Computed values

When lanthanum zinc silicide (LaZnSi) (P6̄m2, No. 187) is calculated with DFT-r2SCAN, the bulk modulus is 81 GPa.

When Ca₂Mg₂SeS₃ (P2/c, No. 13) is calculated with DFT-r2SCAN, the bulk modulus is 66 GPa.

We ran r2SCAN+U on lanthanum silver copper oxide (La₁₅AgCu₁₆O₄₈) (Cm, No. 8) and found that its bulk modulus is 152 GPa.

We ran r2SCAN+rVV10 on niobium gallium germanide (NbGaGe) (Fdd2, No. 43) and found that its bulk modulus is 152 GPa.

When Zr3Rh4Si4 (Immm) is calculated with DFT-r2SCAN, the bulk modulus is 198 GPa.

We ran r2SCAN+rVV10 on Ir2SiTe3 (P21) and found that its bulk modulus is 146 GPa.

When CaTiTeO₆ (P312, No. 149) is calculated with DFT-r2SCAN, the bulk modulus is 111 GPa.

When NaBiV2O8 (C2/m) is calculated with r2SCAN+U, the bulk modulus is 37 GPa.

We ran r2SCAN+rVV10 on tin germanide (SnGe₇) (P4̄3m, No. 215) and found that its bulk modulus is 68 GPa.

When Mo2SiS6 (Aem2) is calculated with r2SCAN+rVV10, the bulk modulus is 31 GPa.

When Ni6Pd5Ge6 (Amm2) is calculated with DFT-r2SCAN, the bulk modulus is 162 GPa.

We ran r2SCAN+rVV10 on barium tantalum tungsten arsenide (BaTa₁₀W₁₂As₄) (P4/mmm, No. 123) and found that its bulk modulus is 163 GPa.

We ran DFT-r2SCAN on cadmium iridium selenide (CdIr₂Se₄) (Fd3̄m, No. 227) and found that its bulk modulus is 100 GPa.

When arsenolite (arsenic trioxide) (Fd3̄m, No. 227) is calculated with r2SCAN+rVV10, the bulk modulus is 15 GPa. As measured, As4O6 (Fd-3m) has a bulk modulus of 10.78 GPa (high-pressure XRD).

When Ti9Ta11Sn2Ge6C16 (R-3m) is calculated with DFT-PBEsol, the bulk modulus is 207 GPa.

When potassium copper telluride (K₃CuTe₂) (R3̄c, No. 167) is calculated with r2SCAN+rVV10, the bulk modulus is 16 GPa.

When thallium erbium zinc sulfide (TlErZnS₃) (R3̄m, No. 166) is calculated with r2SCAN+rVV10, the bulk modulus is 61 GPa.

When nickel chromite (NiCr₂O₄) (R3̄m, No. 166) is calculated with r2SCAN+U, the bulk modulus is 195 GPa. In the lab, NiCr2O4 (I41/amd) shows a bulk modulus of 183 GPa (powder, 300 K, synchrotron XRD in helium-loaded diamond-anvil cell).

When lithium indium vanadium oxide (Li₃InV₂O₈) (P4₃32, No. 212) is calculated with DFT-r2SCAN, the bulk modulus is 98 GPa.

We ran r2SCAN+rVV10 on Cu2ZnGeTeS3 (Cm) and found that its bulk modulus is 76 GPa.

We ran DFT-r2SCAN on MgSb₂O₅ (P1̄, No. 2) and found that its bulk modulus is 29 GPa.

When iron titanium oxide (FeTi₁₁O₂₄) (Immm, No. 71) is calculated with r2SCAN+U, the bulk modulus is 226 GPa.

We ran r2SCAN+rVV10 on magnesium rhodium silicide (MgRh₂Si) (Fm3̄m, No. 225) and found that its bulk modulus is 206 GPa.

When MgAl₂GeAs₄ (I4̄, No. 82) is calculated with r2SCAN+rVV10, the bulk modulus is 69 GPa.

We ran DFT-r2SCAN on lithium copper nitride (Li₂CuN) (P3̄m1, No. 164) and found that its bulk modulus is 80 GPa.

When tungsten nickel phosphide (WNi₃P₁₂) (R3̄, No. 148) is calculated with DFT-r2SCAN, the bulk modulus is 129 GPa.

We ran DFT-r2SCAN on gadolinium pyrosilicate (Gd₂Si₂O₇) (Pnma, No. 62) and found that its bulk modulus is 117 GPa.

When yttrium thorium nitride (YTh₂N₂) (P3̄m1, No. 164) is calculated with DFT-r2SCAN, the bulk modulus is 96 GPa.

We ran DFT-r2SCAN on Ti₂TcNiCuGa (P3m1, No. 156) and found that its bulk modulus is 177 GPa.

When the Pt-Al compound Pt₂Al₃ (P3̄m1, No. 164) is calculated with DFT-r2SCAN, the bulk modulus is 169 GPa.

We ran DFT-r2SCAN on vanadium ruthenium silicide (VRu₈Si₇) (Pm3̄m, No. 221) and found that its bulk modulus is 279 GPa.

When thallium titanium fluoride (Tl₂TiF₆) (R3̄m, No. 166) is calculated with DFT-r2SCAN, the bulk modulus is 26 GPa.